{"formula": "NaMoS3", "sg": "Pm-3m", "case": "P = 6 GPa", "xc": "MACE-MPA-0 (machine-learned potential)", "V/N [Å³/atom]": 19.8}
{"formula": "ordered Ta0.25Nb0.75WMo", "sg": "Cm", "xc": "SevenNet-0 (machine-learned potential)", "V/N [Å³/atom]": 16.7}
{"formula": "ordered Cd0.2Mg0.8Se", "sg": "I-4m2", "xc": "SevenNet-0+D3(BJ) (machine-learned potential)", "V/N [Å³/atom]": 26.5}
{"formula": "MgAgAs-type ErNiSb", "case": "under biaxial strain of -0.75% in the (001) plane", "xc": "DFT-PBEsol", "V/N [Å³/atom]": 20.2, "expt.": "unstrained ErNiSb (F-43m): volume 20.55 Å³/atom (diffraction)"}
{"formula": "DyMn3Rh3As4", "sg": "Amm2", "xc": "DFT-PBE", "V/N [Å³/atom]": 15.6}
{"formula": "gamma-InSe", "xc": "DFT (LDA)", "V/N [Å³/atom]": 27.8}
{"formula": "PbZnSSe", "sg": "Pmm2", "xc": "DFT-PBE", "V/N [Å³/atom]": 26.7}
{"formula": "WSnSe4", "sg": "P-6m2", "xc": "DFT (LDA)", "V/N [Å³/atom]": 22.3}
{"formula": "Cs6CuAgO2", "sg": "P-6m2", "case": "under biaxial strain of -1% in the (0001) plane", "xc": "DFT-r2SCAN", "V/N [Å³/atom]": 39.5}
{"formula": "Pb3ZrTi2O9", "sg": "P4mm", "case": "uniaxial strain ε = +2% along [110]", "xc": "SevenNet-l3i5 (machine-learned potential)", "V/N [Å³/atom]": 14.2}
{"formula": "ordered In0.5Ga1.5O3", "sg": "Cm", "xc": "SevenNet-0 (machine-learned potential)", "V/N [Å³/atom]": 11.9}
{"formula": "hexagonal HfB2", "xc": "WC", "V/N [Å³/atom]": 9.8, "expt.": "volume 9.90 Å³/atom (diffraction)"}
{"formula": "Ca2TiSnO6", "sg": "Pmm2", "xc": "MACE-MPA-0 (machine-learned potential)", "V/N [Å³/atom]": 13.1}
{"formula": "TaNbO5", "sg": "Pm", "case": "uniaxial strain ε = +1% along [100]", "xc": "DFT-PBEsol", "V/N [Å³/atom]": 13.8}
{"formula": "IrPt3Si4", "sg": "Pm", "case": "under biaxial strain of -0.75% in the (001) plane", "xc": "MACE-MPA-0 (machine-learned potential)", "V/N [Å³/atom]": 14.9}
{"formula": "chalcopyrite MgSiP2", "sg": "I-42d", "xc": "CHGNet 0.3.0 (machine-learned potential)", "V/N [Å³/atom]": 21.0, "expt.": "volume 20.65 Å³/atom (diffraction)"}